With r2SCAN meta-GGA, we obtain for Ni20Pt9 in P-3 a formation energy of 0.03 eV/atom.

Calculations on LuAlS3 in P-3m1 with r2SCAN+rVV10 yield a formation energy of -1.71 eV/atom.

Calculations on La5Te4 in I4/m with r2SCAN meta-GGA yield a formation energy of -1.54 eV/atom.

With r2SCAN meta-GGA, we obtain for FeScP in P-62m a formation energy of -1.02 eV/atom.

Calculations on Ti₁₆GdNaGe₁₄O₄₈ in P1 with r2SCAN+U+rVV10 yield a formation energy of -2.54 eV/atom.

With r2SCAN+rVV10, we obtain for In₁₄Sc₁₅Cs₂Te₃₁ in R3 a formation energy of -1.01 eV/atom.

Calculations on Ga₂Y₄SiSb in Cmcm with r2SCAN meta-GGA yield a formation energy of -0.92 eV/atom.

Calculations on Mn₂SiO₅ in Pnnm with r2SCAN meta-GGA yield a formation energy of -2.40 eV/atom.

With HSE06 hybrid DFT, we obtain for Ti₂O₃ in Immm a formation energy of -3.09 eV/atom. Experimentally, Ti2O3 (R-3c) has a formation enthalpy of -1535.5 kJ/mol (298 K).

With r2SCAN meta-GGA, we obtain for Ta₆Hf₁₀C₁₅ in Im-3m a formation energy of -0.96 eV/atom.

With DFT-LDA, we obtain for Ag₁₄Sb₁₂O₃₇ in R3 a formation energy of -1.11 eV/atom.

Calculations on BAs in R3m with r2SCAN+rVV10 yield a formation energy of -0.11 eV/atom.

With r2SCAN meta-GGA, we obtain for Nb₈O₉N₇ in P1 a formation energy of -2.09 eV/atom.

Calculations on ZnTl₂SiS₄ in I-4 with r2SCAN+rVV10 yield a formation energy of -0.70 eV/atom.

With r2SCAN meta-GGA, we obtain for VTiC₂ in R-3m a formation energy of -0.77 eV/atom.

With r2SCAN+D3, we obtain for Mo₃SeF₂₄ in Fm-3m a formation energy of -2.44 eV/atom.

Calculations on GaB₆ in C2/m with r2SCAN meta-GGA yield a formation energy of 0.08 eV/atom.

Calculations on GdNaCs₂H₆ in Fm-3m with r2SCAN meta-GGA yield a formation energy of -0.35 eV/atom.

Calculations on Ga₅Ru₂Ba in C2/m with r2SCAN meta-GGA yield a formation energy of -0.47 eV/atom.

With r2SCAN meta-GGA, we obtain for NaLa10Ru4Rh6Si10 in I4/mmm (no spin) a formation energy of -0.90 eV/atom.

With HSE06+D3, we obtain for B₁₇PN₁₈ in P3m1 a formation energy of -1.25 eV/atom.

With r2SCAN meta-GGA, we obtain for MoNbS₄ in Pmmn (nonmagnetic calculation) a formation energy of -1.08 eV/atom.

With r2SCAN+rVV10, we obtain for VAlFeO₄ in Imma a formation energy of -2.56 eV/atom.

Calculations on Ta₂CuO₆ in Cmmm with r2SCAN+U+rVV10 yield a formation energy of -2.49 eV/atom.

Calculations on CaLaGe3 in Cmcm with r2SCAN meta-GGA yield a formation energy of -0.74 eV/atom.

With rev-vdW-DF2, we obtain for hexagonal Bi₂Ge₂Te₅ in P-3m1 a formation energy of -0.16 eV/atom. When it is measured, the formation enthalpy is -210 kJ/mol (powder, 298 K, EMF of concentration cells).

With r2SCAN+rVV10, we obtain for GaTi6VO16 in Pm a formation energy of -3.10 eV/atom.

With r2SCAN meta-GGA, we obtain for SnPdBa₂ in Pmmn a formation energy of -0.72 eV/atom.

With r2SCAN meta-GGA, we obtain for AlMg₂Sr₂LiN₄ in P2₁/m a formation energy of -0.99 eV/atom.

Calculations on Tl3Si26 in R3m with r2SCAN+rVV10 yield a formation energy of 0.04 eV/atom.

With r2SCAN+rVV10, we obtain for Ga₃PtLa₄ in Pmm2 a formation energy of -0.79 eV/atom.

With r2SCAN meta-GGA, we obtain for CuAsTe in P21/m a formation energy of 0.04 eV/atom.